DFT results

PtRuO<sub>4</sub> in No. 65 by DFT-r2SCAN → elastic shear modulus 95 GPa, elastic modulus (E) 253 GPa
RbCuGaSb<sub>2</sub>O<sub>8</sub> in No. 6 by DFT-r2SCAN → elastic shear modulus 43 GPa, elastic modulus (E) 115 GPa
YRh2As in Pnma by r2SCAN+rVV10 → elastic shear modulus 55 GPa, elastic modulus (E) 148 GPa
Li2Sn3O7 in P-1 by r2SCAN+rVV10 → elastic shear modulus 46 GPa, elastic modulus (E) 114 GPa
CaY<sub>4</sub>AgAlBi in No. 69 by DFT-r2SCAN → elastic shear modulus 29 GPa, elastic modulus (E) 73 GPa
CaYScO<sub>4</sub> in No. 62 by DFT-r2SCAN → elastic shear modulus 75 GPa, elastic modulus (E) 188 GPa
Ta<sub>15</sub>C<sub>13</sub> in No. 12 by DFT-r2SCAN → elastic shear modulus 189 GPa, elastic modulus (E) 467 GPa
ScWOs in Imma by DFT-r2SCAN → elastic shear modulus 78 GPa, elastic modulus (E) 210 GPa
nickel sesquioxide in No. 12 by r2SCAN+U → elastic shear modulus 74 GPa, elastic modulus (E) 185 GPa
VCr2C2H in P-3m1 by DFT-r2SCAN → elastic shear modulus 115 GPa, elastic modulus (E) 287 GPa
Na<sub>3</sub>CuNb<sub>2</sub>Sb<sub>2</sub>O<sub>12</sub> in No. 2 by DFT-r2SCAN → elastic shear modulus 31 GPa, elastic modulus (E) 81 GPa
Mg<sub>4</sub>CdIn<sub>2</sub>Ga<sub>4</sub>O<sub>8</sub>(PO<sub>4</sub>)<sub>4</sub> in No. 12 by r2SCAN+rVV10 → elastic shear modulus 65 GPa, elastic modulus (E) 167 GPa
chalcopyrite AuInTe<sub>2</sub> by r2SCAN+rVV10 → elastic shear modulus 15 GPa, elastic modulus (E) 42 GPa
RbAlTe<sub>2</sub> in No. 140 by DFT-r2SCAN → elastic shear modulus 13 GPa, elastic modulus (E) 31 GPa
Cu<sub>2</sub>PoO<sub>4</sub> in No. 88 by DFT-r2SCAN → elastic shear modulus 63 GPa, elastic modulus (E) 169 GPa
MgPdTeO<sub>6</sub> in No. 149 by DFT-r2SCAN → elastic shear modulus 72 GPa, elastic modulus (E) 184 GPa
Hf<sub>3</sub>TiSi<sub>4</sub>O<sub>16</sub> in No. 115 by DFT-r2SCAN → elastic shear modulus 113 GPa, elastic modulus (E) 292 GPa
PtTe in No. 166 by r2SCAN+D4 → elastic shear modulus 28 GPa, elastic modulus (E) 74 GPa
Ti<sub>5</sub>C<sub>3</sub>O<sub>2</sub> in No. 166 by DFT-r2SCAN → elastic shear modulus 140 GPa, elastic modulus (E) 352 GPa
ScHf<sub>4</sub>Ir<sub>2</sub>Cu<sub>3</sub>Sn<sub>5</sub> in No. 5 by DFT-r2SCAN → elastic shear modulus 71 GPa, elastic modulus (E) 178 GPa
Fe3Pd8 in C2/m by DFT-r2SCAN → elastic shear modulus 60 GPa, elastic modulus (E) 163 GPa
Ni<sub>2</sub>CuSi in No. 139 by DFT-r2SCAN → elastic shear modulus 58.2 GPa, elastic modulus (E) 160 GPa
Ta<sub>2</sub>Ga<sub>3</sub>As in No. 38 by DFT-r2SCAN → elastic shear modulus 98 GPa, elastic modulus (E) 242 GPa
Ta2Ge3Si in P3112 by DFT-r2SCAN → elastic shear modulus 125 GPa, elastic modulus (E) 302 GPa
Rh2O3(II)-type indium(III) oxide by DFT-r2SCAN → elastic shear modulus 75 GPa, elastic modulus (E) 198 GPa; vs observed: In2O3 (phase not stated): Young's modulus 160.03 GPa (film, 298 K, crystallised by plasma bombardment at -800 V bias, on glass, 30 nm indentation depth, nanoindentation)
Al<sub>3</sub>HS<sub>4</sub> in No. 5 by DFT-r2SCAN → elastic shear modulus 15 GPa, elastic modulus (E) 40 GPa
diamond-cubic germanium by DFT-r2SCAN → elastic shear modulus 55 GPa, elastic modulus (E) 132 GPa; vs observed: shear modulus 52 GPa (300 K, sqrt(C44(C11-C12)/2) from single-crystal constants), Young's modulus 130 GPa
Ni<sub>8</sub>CrNb<sub>15</sub>O<sub>48</sub> in No. 1 by r2SCAN+U → elastic shear modulus 74 GPa, elastic modulus (E) 191 GPa
ZrNb3C4 in R-3m by DFT-r2SCAN → elastic shear modulus 205 GPa, elastic modulus (E) 498 GPa
Li4CdZnIn4Se4S6 in C2 by r2SCAN+rVV10 → elastic shear modulus 18 GPa, elastic modulus (E) 47 GPa
NaZn<sub>2</sub>Ta<sub>2</sub>F<sub>15</sub> in No. 167 by DFT-r2SCAN → elastic shear modulus 13 GPa, elastic modulus (E) 29 GPa
boehmite (aluminium oxyhydroxide) in No. 36 by r2SCAN+rVV10 → elastic shear modulus 77 GPa, elastic modulus (E) 189 GPa; vs observed: AlO(OH) (Pmn21): shear modulus 145.2 GPa (single crystal, Brillouin scattering)